- monoclinic Bi1 Ca2 O6 Rh1 (#14): DFT-r2SCAN electron density of states mass 3.9 m_e, effective density of conduction states at 300 K 1.9e+20 per cm³, distance to the next conduction band 0.00 eV, hole mass 2.1 m_e, hole density of states mass 3.7 m_e, effective density of valence states at 300 K 1.8e+20 per cm³
- monoclinic Ag1 Br4 Pu1 (#12): r²SCAN+rVV10 calculated least direct gap 1.02 eV, calculated band gap with spin-orbit coupling 0.85 eV
- monoclinic Ag2 F2 I1 Tl1 (#11): DFT-r2SCAN mean Bader basin volume (Tl) 29.0 Å³, mean Bader basin volume (Ag) 19.8 Å³, mean Bader basin volume (I) 36.9 Å³, mean Bader basin volume (F) 13.8 Å³
- monoclinic O6 Pb1 Rh2 Tl2 (#12): DFT-r2SCAN mean Bader charge (Tl) 0.77 e, mean Bader charge (Pb) 1.87 e, mean Bader charge (Rh) 1.36 e, mean Bader charge (O) -1.02 e
- rhombohedral Co8 Ta1 Zr3 (#160): DFT-r2SCAN shear modulus 77.7 GPa, Young's modulus 204 GPa, Poisson ratio 0.31, density 9.38 g/cm³, hydrostatic bulk modulus 181 GPa, universal anisotropy index 0.20
- hexagonal Bi1 La3 N1 (#194): r²SCAN+rVV10 (remark: metallic, and in good metals electrons carry most of the heat) bulk over shear modulus 2.07, longitudinal sound speed 3.48 km/s, transverse sound speed 1.88 km/s, mean sound speed 2.10 km/s, Debye temperature 210 K, minimum lattice thermal conductivity 0.45 W/(m K)
- trigonal Ba1 Ga2 Si2 Sr1 (#164): DFT-r2SCAN elastic constant (C11) 137 GPa, elastic constant (C12) 32.5 GPa, elastic constant (C13) 22.2 GPa, elastic constant (C33) 87.6 GPa, elastic constant (C44) 41.1 GPa, elastic constant (C14) -2.2 GPa
- cubic B4 Ca1 Pd12 (#204): DFT-r2SCAN interband ε2 (0.5 eV) 76, interband ε2 (0.75 eV) 37, interband ε2 (1 eV) 25, interband ε2 (1.25 eV) 23, interband ε2 (1.5 eV) 24, interband ε2 (2 eV) 21
- orthorhombic Hg1 Na2 O6 Pu1 (#58): DFT-r2SCAN nearest neighbours (Pu–O) 1.86 Å, nearest neighbours (Hg–O) 1.95 Å, nearest neighbours (Na–O) 2.34 Å
- Ho5Ir2O12 (C2/m): DFT-r2SCAN energy of formation -2.92 eV/atom
- C8N2F4 (P212121): r²SCAN+rVV10 electrons per atom (filled shells, C 2p) 2.4, band centre from the valence band top (filled shells, C 2p) -5.28 eV, electrons per atom (filled shells, N 2p) 3.5, band centre from the valence band top (filled shells, N 2p) -2.66 eV, electrons per atom (filled shells, F 2p) 5.2, band centre from the valence band top (filled shells, F 2p) -5.82 eV
- rhombohedral Hf4 O24 P6 Sr1 (#148): r²SCAN shifted to the HSE06 gap refractive index at long wavelengths 1.64, electronic permittivity 2.70, refractive index at 589 nm 1.66, birefringence at long wavelengths 0.013, birefringence at 589 nm 0.013, Abbe number 60
- orthorhombic La2 O6 W1 (#61): DFT-r2SCAN volume 14.5 Å³/atom; vs experiment: La2 O6 W1 (Pmn21): volume = 15.04 Å³/atom (298 K, diffraction)
- TiAu8Al2 (C2/m): DFT-r2SCAN calculated band gap with spin-orbit coupling 0.00 eV
- CaLaNi4Ge4 (P4/mmm): DFT-r2SCAN colour CIELAB (L*) 70, colour CIELAB (a*) 1, colour CIELAB (b*) -1, colour CIELAB (C*) 1
- rhombohedral F3 Mo1 (#167): r²SCAN+U mean Bader basin volume (Mo) 12.8 Å³, mean Bader basin volume (F) 14.7 Å³
- monoclinic Ag1 F5 Ge1 (#15): DFT-r2SCAN field gradient Vzz (Ag) -3.23 ×10²¹ V/m², field gradient's asymmetry (Ag) 0.17, field gradient Vzz (Ge) 15.0 ×10²¹ V/m², field gradient's asymmetry (Ge) 0.20, quadrupole coupling size (Ge) 70.9 MHz, highest NQR line (Ge) 11.8 MHz
- MgIrCuZn (Pmmm): DFT-r2SCAN elastic constant (C11) 191 GPa, elastic constant (C12) 140 GPa, elastic constant (C13) 116 GPa, elastic constant (C22) 211 GPa, elastic constant (C23) 108 GPa, elastic constant (C33) 212 GPa
- Ag5ZnAl (Cmcm): DFT-r2SCAN field gradient Vzz (Zn) -5.40 ×10²¹ V/m², field gradient's asymmetry (Zn) 0.40, quadrupole coupling size (Zn) 15.9 MHz, highest NQR line (Zn) 4.64 MHz, field gradient Vzz (Al) 2.59 ×10²¹ V/m², field gradient's asymmetry (Al) 0.32
- Mo2Fe3Co (P63/mmc): DFT-r2SCAN field gradient Vzz (Mo) -2.21 ×10²¹ V/m², field gradient's asymmetry (Mo) 0.00, quadrupole coupling size (Mo) 1.18 MHz, highest NQR line (Mo) 0.353 MHz, field gradient Vzz (Fe) -3.19 ×10²¹ V/m², field gradient's asymmetry (Fe) 0.26
- monoclinic Co1 O8 Pb1 Se2 (#12): r²SCAN+U hole mass (at 14° from the normal to the ab plane) 4.9 m_e, hole mass (along b) 15 m_e, hole mass (at 14° from a) 41 m_e
- Sr5Mg4Zn (P4/mmm): DFT-r2SCAN states at the Fermi level 0.82 per eV per atom
- monoclinic Se5 Si1 Y6 (#12): DFT-r2SCAN shear modulus 46.2 GPa, Young's modulus 116 GPa, Poisson ratio 0.25, density 5.46 g/cm³, hydrostatic bulk modulus 77.8 GPa, universal anisotropy index 1.1
- orthorhombic C2 Ga1 Mn4 (#63): DFT-r2SCAN mean Bader basin volume (Mn) 10.0 Å³, mean Bader basin volume (Ga) 16.1 Å³, mean Bader basin volume (C) 10.1 Å³